Al<sub>3</sub>Ca<sub>4</sub>Li<sub>5</sub> (P2/m); SevenNet-0 (machine-learned potential); bulk elastic modulus 26 GPa
Al3InSb3As (R3m); MACE-MPA-0 (machine-learned potential); bulk elastic modulus 51 GPa
GeNiPdSi (Pmn2<sub>1</sub>); MACE-MPA-0 (machine-learned potential); bulk elastic modulus 138 GPa
BrCl<sub>2</sub>CsPb (Pmn2<sub>1</sub>); PET-OMAD-S+D3(BJ) (machine-learned potential); bulk elastic modulus 20 GPa
CdHgZnS3 (P3m1); Stillinger-Weber (force field); bulk elastic modulus 77 GPa
Co<sub>2</sub>Fe<sub>3</sub>Ni (Cmmm); EAM (force field) (remark: doubtful: it relaxed to a cell whose proportions differ from the given one's by over 8%); bulk elastic modulus 167 GPa
CHf<sub>4</sub>N<sub>2</sub> (I4/mmm); PET-OMat-S (machine-learned potential); bulk elastic modulus 209 GPa
H<sub>4</sub>K<sub>3</sub>Rb (Pm-3m); GGA-PBEsol; bulk elastic modulus 14 GPa
Al<sub>4</sub>TaTi (Amm2); SevenNet-l3i5 (machine-learned potential); bulk elastic modulus 126 GPa
C<sub>5</sub>Nb<sub>2</sub>TaW<sub>3</sub> (Cm); PET-MAD-S 1.6 (machine-learned potential); bulk elastic modulus 273 GPa
As<sub>3</sub>Ga<sub>4</sub>P (P-43m); GGA-PBEsol; bulk elastic modulus 73 GPa
Mo<sub>2</sub>Ta<sub>3</sub>W (Amm2); MACE-MPA-0 (machine-learned potential); bulk elastic modulus 284 GPa
Au<sub>3</sub>S<sub>5</sub>SeY<sub>3</sub> (R3); PET-OMat-S (machine-learned potential); bulk elastic modulus 46 GPa
MoNb<sub>2</sub>W<sub>2</sub> (C2/m); PET-MAD-S 1.6 (machine-learned potential); bulk elastic modulus 173 GPa
AsAu<sub>3</sub>S<sub>3</sub> (R3c); GGA-PBEsol; bulk elastic modulus 36 GPa
NiPdSi<sub>2</sub> (P2<sub>1</sub>/m); MACE-MPA-0 (machine-learned potential); bulk elastic modulus 158 GPa
YInScAlN4 (Cm); GGA-PBE; bulk elastic modulus 131 GPa
As<sub>2</sub>Ga<sub>2</sub>In<sub>3</sub>P<sub>3</sub> (Imm2); SevenNet-0 (machine-learned potential); bulk elastic modulus 56 GPa
Al<sub>2</sub>LiNaO<sub>4</sub> (C222<sub>1</sub>); SevenNet-0 (machine-learned potential); bulk elastic modulus 80 GPa
As<sub>2</sub>Ga<sub>5</sub>P<sub>2</sub>Sb (I-4m2); PET-OMat-S (machine-learned potential); bulk elastic modulus 60 GPa
zinc-blende AlAs (F-43m); GFN1-xTB (tight binding); bulk elastic modulus 67 GPa; vs experimental value: bulk modulus = 75.3 GPa
Al<sub>4</sub>AsP<sub>3</sub> (P-43m); GGA-PBEsol; bulk elastic modulus 83 GPa
Y2Sc5InN8 (Cmmm); GGA-PBEsol; bulk elastic modulus 195 GPa
L12 Ni<sub>3</sub>Pt; PET-OMat-S (machine-learned potential); bulk elastic modulus 207 GPa
Ag<sub>3</sub>O<sub>4</sub>Sb (P-43n); SevenNet-0 (machine-learned potential); bulk elastic modulus 73 GPa
Hf<sub>2</sub>O<sub>16</sub>SnTi<sub>4</sub>Zr (C2); SevenNet-0+D3(BJ) (machine-learned potential) (remark: doubtful: it relaxed to a cell whose proportions differ from the given one's by over 8%); bulk elastic modulus 202 GPa
AlInP2 (P-4m2); GGA-PBE; bulk elastic modulus 72 GPa
zinc-blende GaSb; CHGNet 0.3.0 (machine-learned potential); bulk elastic modulus 36 GPa; vs experimental value: bulk modulus = 57 GPa
GePbSi<sub>8</sub>Sn<sub>2</sub> (Cm); MACE-MPA-0 (machine-learned potential); bulk elastic modulus 68 GPa
fcc Ir; SevenNet-l3i5 (machine-learned potential); bulk elastic modulus 354 GPa; vs experimental value: bulk modulus = 370 GPa (polycrystal, 298 K)
In4Si3GeO14 (R-3m); SevenNet-0+D3(BJ) (machine-learned potential); bulk elastic modulus 221 GPa
As<sub>4</sub>Fe<sub>2</sub>KMn<sub>2</sub>Na (Cmm2); SevenNet-0 (machine-learned potential); bulk elastic modulus 43 GPa